Simulation summary

Cd$_{3}$LaY$_{2}$ (P-3m1, No. 164) was studied in r2SCAN, where its crystallographic density D$_{x}$ equals 6.548 g/cm3, its mean nearest-neighbour distance equals 3.225 Å, its unit-cell parameter a equals 5.389 Å, its lattice parameter c equals 6.595 Å, its average distance d$_{avg}$ from La to the 8 nearest atoms equals 3.299 Å and its average distance d$_{avg}$ from Y to the 8 nearest atoms equals 3.300 Å.
Al$_{2}$C$_{4}$Mo$_{3}$Ta$_{3}$ (P-3m1, No. 164) was studied in r2SCAN+SOC, where its calculated band gap equals 0.0 eV.
Within r2SCAN-L, Sn3Se4Te2 (P-3m1) is found to have a DOS near E$_{F}$ (about ±0.2 eV) of 0.159 states/eV per atom.
AgAuCa (Imma, No. 74) was studied in MACE-MPA-0 (machine-learned potential), where its ΔE$_{f}$ equals -0.5 eV atom⁻¹.
CdMg$_{2}$S$_{3}$ (Cc, No. 9) was studied in SCAN+rVV10, where its calculated lowest direct band-gap energy E$_{dir}$ equals 3.009 eV.
ordered ScAs$_{0.25}$Sb$_{0.75}$ (Cmmm, No. 65) was studied in r2SCAN, where its atomic volume equals 24 Å^3/atom.
Within r2SCAN, WTi4 (C2/m) is found to have an average of the 8 shortest interatomic distances from the Ti site of 2.825 Å.
Within PBEsol, SnHg4Se2Te3 (Cm) is found to have an average of the 6 shortest interatomic distances from the Hg site of 3.117 Å.
Within r2SCAN, B$_{2}$Ba$_{2}$S$_{5}$ (P1, No. 1) is found to have a total (electronic + ionic) dielectric constant of 7.
NNi$_{3}$Pt (Pm-3m, No. 221) was studied in HSE06, where its Hill-averaged Poisson ratio equals 0.310, its longitudinal sound speed in the polycrystalline material equals 5.561 km s⁻¹, its v$_{t}$ (polycrystal) equals 2.920 km s⁻¹ and its elastic Debye temperature θ$_{D}$ equals 442.1 K.
PbSn (R-3m) (-3% uniaxial strain along [1-100], other dimensions held) was studied in SOGGA, where its DOS near E$_{F}$ (about ±0.2 eV) equals 0.182 states/eV per atom.
Within LDA, C$_{2}$HfNb$_{2}$ (Immm, No. 71) is found to have a ΔE$_{f}$ of -0.7 eV atom⁻¹.
Al4PAs3 (Pm) was studied in r2SCAN, where its ΔE$_{f}$ equals -0.7 eV atom⁻¹.
Within r2SCAN, BaO$_{10}$Si$_{2}$Sr$_{5}$ (Fmm2, No. 42) (under biaxial strain of -2.4% in the (001) plane) is found to have a calculated lowest direct band-gap energy E$_{dir}$ of 4.345 eV.
Within r2SCAN+rVV10, α′-CoFe (under biaxial strain of -2.4% in the (110) plane) is found to have a net magnetization of 2.4 μB/atom. Experiment gives unstrained Fe0.5Co0.5 (Pm-3m) a saturation moment per atom of 2.42 μB (magnetization).
Sc2Co3Ga (R-3m) (at 5 GPa) was studied in HSE06, where its atomic volume equals 13 Å^3/atom.
Within PBEsol, Y2GaGe (Amm2) is found to have a ΔE$_{f}$ of -0.9 eV atom⁻¹.
Within r2SCANh, InS$_{2}$Sc (R3m, No. 160) is found to have a calculated lowest direct band-gap energy E$_{dir}$ of 2.340 eV.
ScBiSb2Se2Te4 (Pm) (+0.5% biaxial strain in the (010) plane) was studied in rVV10, where its lowest zone-center optical phonon frequency (negative if imaginary) equals 37.54 cm⁻¹.
Within MS-PBEl, CdCu$_{2}$S$_{2}$Se$_{2}$Ti (C2, No. 5) (remark: doubtful: it includes the strain energy of another functional's geometry) is found to have a ΔE$_{f}$ of -0.6 eV atom⁻¹.
Within rVV10, S$_{2}$Se$_{4}$WZr$_{2}$ (P3m1, No. 156) is found to have a ΔE$_{f}$ of -1.0 eV atom⁻¹.
Within r2SCAN, MgCd2S2Te (P3m1) (at 3 GPa) is found to have an atomic volume of 26 Å^3/atom.
Within PET-OMat-S (machine-learned potential), Ca$_{2}$Zn$_{3}$ (P-3m1, No. 164) is found to have a B$_{0}$ of 27 GPa.
manganese disulfide (MnS$_{2}$) (R-3m, No. 166) was studied in TM, where its net magnetization equals 1.0 μB/atom.
monoclinic Cd3SSeTe (Cm) was studied in HSE06, where its atomic volume equals 30 Å^3/atom.
α-Zn2V2O7 (C2/c) (-1.5% uniaxial strain along [001], other dimensions held) was studied in LDA, where its calculated band gap equals 2.3 eV.
kesterite Cu$_{2}$GeTe$_{4}$Zn was studied in vdW-DF3-opt2, where its atomic volume equals 27 Å^3/atom.
cubic aluminium phosphide (+1% [110] uniaxial strain) was studied in r2SCAN, where its calculated lowest direct band-gap energy E$_{dir}$ equals 3.854 eV. In experiments on unstrained AlP (zincblende, F-43m), the smallest direct gap is 3.63 eV (4 K, optical).
AlScZr$_{2}$ (P4mm, No. 99) was studied in PBEsol (remark: without LO-TO splitting), where its highest-frequency Γ mode without LO–TO splitting equals 277 cm⁻¹.
Within r2SCAN, ZGP (ZnGeP$_{2}$) (P-4m2, No. 115) is found to have an atomic volume of 20 Å^3/atom. As measured, ZnGeP2 (I-42d) has a volume of 20.05 Å³/atom (diffraction).
Within optPBE-vdW, Ba$_{3}$SeTe$_{2}$ (Immm, No. 71) is found to have an atomic volume of 42 Å^3/atom.
LaMgRhSi$_{2}$ (I-4m2, No. 119) was studied in MACE-MPA-0 (machine-learned potential), where its B$_{0}$ equals 105 GPa.